Calculated properties

Li18Be8O17 in #5 | r²SCAN | magnetic moment 0.00 μB per atom
MoSn15Ge31Si16As in #1 | r²SCAN (remark: the magnetic order is undecided) | magnetic moment 0.02 μB per atom
Ho2Mn2O7 in #4 | r2SCAN+U (remark: 4f moments left out; the magnetic order is undecided) | magnetic moment 0.55 μB per atom; vs lab value: Ho2Mn2O7 (Fd-3m): saturation moment per atom = 1.127 μB (powder, SQUID saturation magnetisation at 5 K)
ScRe4Si2 in #136 | PBEsol | magnetic moment 0.00 μB per atom
Ta2V3S8 in C2/m | r²SCAN (remark: the magnetic order is undecided) | magnetic moment 0.23 μB per atom
strontium orthotellurate in #205 | PBEsol | magnetic moment 0.00 μB per atom
Sr12PdSn5O24 in #2 | r2SCANh | magnetic moment 0.00 μB per atom
Hf19C12Te5 in P3m1 | r²SCAN | magnetic moment 0.00 μB per atom